Simulation summary

Formula & Space group & System & measured & Functional & Remark & Result \\
\hline
InCdBr3 & Pnma & - & a = 9.447, b = 4.105 Å (on the paper's own axes) & HSE06 & - & lattice parameter a 9.905 angstrom; b 4.151 angstrom; length of lattice vector c 15.71 angstrom \\
Ti6PtTe2 & P-62m & neutral Te vacancy, 27-atom cell, from the pure elements & - & PET-MAD-S 1.6 (machine-learned potential) & - & E_form 3.76 eV \\
gamma-Nb4N3 & I4/mmm & - & - & PBEsol & - & N(E) within ~0.4 eV of E_F 0.398 states/eV per atom \\
Y2OBr2 & - & 2D form & - & AM05 & - & electron affinity (EA) 4.03 eV \\
tetragonal RhPd4Ni4 & I4/mmm & (110)-oriented surface, film 11.2 angstroms in thickness & - & PBEsol & - & average distance from each atom to its closest neighbor 2.530 angstrom; height difference between the highest and lowest nuclei in the film 9.285 angstrom; shortest interatomic distance d_min 2.455 angstrom \\
orthorhombic ordered Zr0.5Ti0.5AsTe & Imm2 & neutral Te-on-Ti antisite, 30-atom supercell & - & PBEsol+DMFT & - & largest screened d-shell local moment in the paramagnetic phase 0.081 μB; largest instantaneous d-shell moment m_inst 1.612 μB \\
triclinic NiPdF10 & P-1 & - & - & TM & - & N(E) within ~0.4 eV of E_F 0.724 states/eV per atom; near-E_F spin polarization -53.71 %; largest atomic spin magnetic moment 1.237 μB \\
hexagonal Gd2Ni12As7 & P-6 & - & - & PBEsol & - & N(E) within ~0.4 eV of E_F 0.618 states/eV per atom; near-E_F spin polarization -7.76 %; largest atomic spin magnetic moment 6.978 μB \\
cubic ScAgCuIn & F-43m & Pt substituting for Cu, 1 in every 8 substituted & - & r²SCAN & - & N(E) within ~0.4 eV of E_F 0.386 states/eV per atom \\
Li5CuO4 & - & slab model of the (100) surface, ca. 10 Å thick, in the ordered crystal's own setting & - & HISS & - & electron affinity (EA) 2.49 eV \\
orthorhombic NiPS & Pca2_1 & (010)-oriented surface, film 11.0 angstroms in thickness & - & BEEF-vdW & doubtful: it includes the strain energy of another functional's geometry & surface energy σ 0.28 J/m^2 \\
Ba2Ga7Sn & P-4m2 & neutral Ga interstitial, 30-atom cell, from the pure elements & - & r2SCAN+SOC & doubtful: it includes the strain energy of another functional's geometry & E_form 1.97 eV \\
SnGe5 & Pmm2 & - & - & LDA & - & N(E) within ~0.4 eV of E_F 0.049 states/eV per atom \\
trigonal HfTaN2 & P-3m1 & Ti substituting for Hf, 1 in every 9 substituted & - & HSE06 & - & N(E) within ~0.4 eV of E_F 0.343 states/eV per atom \\
monoclinic SnBiSbTe4 & P2/m & 2D form, 2L & - & HSE06 & - & electron affinity (EA) 4.22 eV \\
MgHg3Te4 & P-43m & Ga substituting for Hg, 1 in 12 & - & PET-OMAD-S (machine-learned potential) & - & energy of substitution -0.25 eV \\